First-principles data

| crystal | symmetry | case | method | remark | result | observed |
|---|---|---|---|---|---|---|
| Hf3Si2 | P4/mbm, tetragonal | - | DFT-PBEsol | - | lowest optical-branch frequency at the BZ center (negative for an imaginary mode) 97.41 cm⁻¹ | - |
| Ru3Ni3Co2 | Immm, orthorhombic | - | DFT-r2SCAN | - | N(E) within ~0.4 eV of E_F 1.158 states/eV per atom; degree of spin polarisation around E_F -9.18 %; highest zone-center phonon frequency of the computed cell 254.9 cm⁻¹; highest spin magnetic moment among all atomic sites 1.948 μB | - |
| Mo3NbTa | R3m, rhombohedral | - | DFT-PBEsol | - | elastic constant C33 332.7 GPa; elastic constant C44 117.3 GPa; unscreened plasma energy averaged over polarisation directions 6.800 eV; ab-plane unscreened plasma frequency 7.036 eV; free-carrier plasma energy in the c direction 6.301 eV; bulk resistivity × MFP, directional mean 8.385 10⁻¹⁶ Ω m² | - |
| Cu4SrAs2 | R-3m, rhombohedral | - | DFT-HSE06 | - | volume 17.2 A^3/atom | volume = 17.08 Å³/atom (diffraction) |
| ordered Sn2.5Ge0.5Si2C | Cm, monoclinic | biaxially strained by +2% in the (001) plane | DFT-PBEsol | - | computed E_g 0.00 eV | - |
| D022 Ni3V | - | - | AM05 | - | volume 10.7 A^3/atom | volume = 11.14 Å³/atom (diffraction) |
| cubic FeVSb | - | uniaxial strain ∥ [001]: +0.5% | DFT-PBEsol | - | ρ 8.083 g cm⁻³; nearest-neighbor distance averaged over all atoms 2.480 Å; shortest V nearest-neighbour distance 2.480 Å; distance from V to its farthest first-shell neighbor 2.480 Å; average strain perpendicular to the loading direction -0.133 % | - |
| Y2ZrScP2 | Immm | - | PET-OMAD-S (machine-learned potential) | - | Hill shear modulus 53.45 GPa; Young's modulus (Voigt–Reuss–Hill average) 134.0 GPa; Poisson's ratio (Hill) 0.254; polycrystalline longitudinal sound velocity 5.592 km s⁻¹; transverse acoustic velocity v_T in polycrystalline form 3.213 km s⁻¹; Debye temperature Θ_D from the average sound velocity 390.8 K | - |
| CdMgSSe | R3m | +1.5% biaxial strain in the (0001) plane, other dimensions held | DFT-r2SCAN | - | nearest-neighbor distance averaged over all atoms 2.538 Å; shortest Cd nearest-neighbour distance 2.581 Å; distance from Cd to its farthest first-shell neighbor 2.668 Å | - |
| ordered Zn0.25Cd0.75At2 | P-3m1, trigonal | - | PET-MAD-S 1.6+D3(BJ) (machine-learned potential) | - | bulk modulus B 19 GPa | - |
| In2Al2N3As | Pm | -3% biaxial strain in the (001) plane, other dimensions held | DFT-r2SCAN | without LO-TO splitting | highest phonon wavenumber at q = 0 (without LO–TO splitting) 702 cm⁻¹ | - |
| Pt3Se4Te2 | P3m1, trigonal | - | r²SCAN+D3(BJ) | - | formation enthalpy -0.42 eV per atom | - |
| CdLaMg2P3 | P63/mmc, hexagonal | - | DFT-r2SCAN | - | reciprocal of the direction-averaged inverse hole effective mass 0.280 m_e | - |
| HfZnN2 | I-42d, tetragonal | biaxially strained by +2.4% in the (001) plane | DFT-PBEsol | - | lowest optical-branch frequency at the BZ center (negative for an imaginary mode) 138.8 cm⁻¹; ε_∞ (isotropic average) 6.888; static refractive index n(0) averaged over directions 2.624; birefringence n_∥ − n_⊥ relative to the optic axis 0.000 | - |
| Hf3ZrC4 | Pmmm | - | DFT-r2SCAN | - | volume 12.6 A^3/atom | - |
| W2VTa3C3 | P3m1, trigonal | - | TM | - | formation enthalpy -0.44 eV per atom | - |
| Cu2LiAsS4 | I-42m, tetragonal | - | DFT-HSE06 | - | CBM effective mass 0.92 m_e | - |
| ordered ZnSn0.5Ge0.5N2 | I-4, tetragonal | - | PET-OMat-S+D3(BJ) (machine-learned potential) | - | bulk modulus B 152 GPa | - |
| AsB3O6 | C2 | - | PET-OMAD-S (machine-learned potential) | - | bulk modulus B 56 GPa | - |
| ordered Mg0.4Zn0.6Te | I-4m2, tetragonal | uniaxial strain ∥ [110]: +0.75% | DFT-HSE06 | - | computed minimum direct band gap 2.450 eV | - |
| ordered Hf0.5Zr0.5TiAs | I4mm, tetragonal | 10 GPa | DFT-r2SCAN | - | N(E) within ~0.2 eV of E_F 0.433 states/eV per atom | - |
| PtNiTa10 | C2/m, monoclinic | - | DFT (LDA) | doubtful: it includes the strain energy of another functional's geometry | formation enthalpy -0.11 eV per atom | - |
| TaSbO5 | P4/n | - | DFT-r2SCAN | - | lattice parameter a 6.899 Å; lattice constant c 3.935 Å; ρ 6.785 g cm⁻³; nearest-neighbor distance averaged over all atoms 1.861 Å | - |
| SnTl2ZnAs4 | I-42m, tetragonal | - | r²SCAN+SOC | - | computed E_g 0.00 eV | - |
| AgRbS | P63/mmc, hexagonal | - | DFT-PBEsol | without LO-TO splitting | highest phonon wavenumber at q = 0 (without LO–TO splitting) 207 cm⁻¹ | - |
| Cu4PtRh | P4/mmm, tetragonal | - | PBEsol+DMFT | - | long-time d-shell moment in the paramagnet (maximum over sites) 0.215 μB; largest instantaneous d-shell magnetic moment 1.180 μB; effective mass enhancement 1.178 | - |
| Co2CrSe4 | P-42m | on the lattice of Co2CrS4 | rVV10+SOC | - | computed E_g 0.00 eV | - |
| Zn2MgPBr3 | Pm, monoclinic | lattice fixed to that of CdZn2PBr3 | DD-RSH-CAM | - | computed minimum direct band gap 3.854 eV | - |
| Hf4Si2AsPTe4 | I-42m, tetragonal | - | DFT-r2SCAN | - | N(E) within ~0.4 eV of E_F 0.219 states/eV per atom | - |
| Al2InTi3 | P4/mmm, tetragonal | - | DFT-HSE06 | - | N(E) within ~0.2 eV of E_F 0.529 states/eV per atom | - |
| AgRbH3 | I4/mmm, tetragonal | - | DFT-PBEsol | - | elastic constant C13 15.27 GPa; elastic constant C33 30.40 GPa; elastic constant C44 18.44 GPa; Poisson's ratio (Hill) 0.256; polycrystalline longitudinal sound velocity 2.668 km s⁻¹; transverse acoustic velocity v_T in polycrystalline form 1.527 km s⁻¹ | - |
| HfTi2Te6 | P-31m | -3% biaxial strain in the (0001) plane, other dimensions held | rVV10 | without LO-TO splitting | highest phonon wavenumber at q = 0 (without LO–TO splitting) 249 cm⁻¹ | - |